GLLB-SC run on matlockite-type BaFI in P4/nmm (remark: doubtful) finished: hole mass (harmonic mean over directions) = 1.017 m_e
PBEsol run on perovskite potassium metatantalate finished: shear modulus (Hill average) = 128.9 GPa, Young's modulus (Hill average) = 319.5 GPa, elastic constant C11 = 455.7 GPa, elastic constant C12 = 78.05 GPa, elastic constant C44 = 99.45 GPa; vs measured: shear modulus = 124 GPa, Young's modulus = 316 GPa, C11 = 434.4 GPa (cubic perovskite, single crystal, Brillouin scattering), C12 = 103 GPa (cubic, single crystal, 298 K), C44 = 99 GPa (cubic perovskite, single crystal, Brillouin scattering)
r2SCAN run on hexagonal lanthanum oxysulphide, (0001) biaxial strain, ε∥ = +4.5%, ε⊥ = 0 finished: hole mass (harmonic mean over directions) = 1.906 m_e, energy relative to the unstrained cell = 51.78 meV/atom, mean in-plane stress, positive in tension = 8.393 GPa
r2SCAN run on HfN (hafnium(III) nitride) in #194, with the lattice vectors of NbN (remark: without LO-TO splitting) finished: highest zone-center phonon = 645 cm⁻¹
PBEsol run on rock-salt NbC in Fm-3m finished: lattice constant a = 4.448 Å, density = 7.918 g/cm³, mean distance to the nearest neighbour = 2.224 Å; vs measured: a = 4.47 Å (fcc, 298 K), density = 7.82 g/cm³ (face-centred cubic)
MACE-MPA-0 (machine-learned potential) run on rutile tin(IV) oxide in #136, (001) biaxial strain, ε∥ = -1.5%, ε⊥ = 0 finished: energy relative to the unstrained cell = 6.612 meV/atom, mean in-plane stress, positive in tension = -5.883 GPa
PBEsol run on layered α-lithium aluminium oxide, -4.5% strain applied along the [0001] axis finished: volume = 7.8 Å³ per atom; vs measured: unstrained LiAlO2 (P41212): volume = 10.43 Å³/atom (345 K, diffraction)
PBE run on intermetallic Nb3V in #225 finished: density of states within about 0.4 eV of the Fermi level = 1.413 states/eV per atom